formula	space group	system	functional	remark	atomic volume [Å³/atom]	experiment
rutile tin dioxide	-	-	DFT-r2SCAN	-	12	volume = 11.97 Å³/atom (diffraction)
As2KTlZn2	No. 164	-	SCAN	-	26	-
CoPd3	No. 65	-	DFT-PBEsol	-	14	-
Br6CaSr2	No. 12	-	rev-vdW-DF2	-	34	-
CoPd	No. 51	+3% biaxial strain parallel to (001)	DFT (LDA)	-	13	-
CaGaPb	No. 194	-	DFT-r2SCAN	-	27	-
C28H32CdO9	C2	at 1.5 GPa	rVV10	-	9	C28H32CdO9 (C2) at ambient pressure: volume = 9.73 Å³/atom (295 K, diffraction)
S2TaTe2Zr	No. 156	-	rev-vdW-DF2	-	24	-
double perovskite Ba2CuO6Os	-	-	SevenNet-l3i5 (machine-learned potential)	doubtful	14	-
Al8IrRh5	No. 10	+0.75% biaxial strain parallel to (001)	DFT-PBEsol	-	15	-
AgPdSc2	No. 225	-	AM05	-	18	-
Al5PAs4	R-3m	-	DFT-PBEsol	-	18	-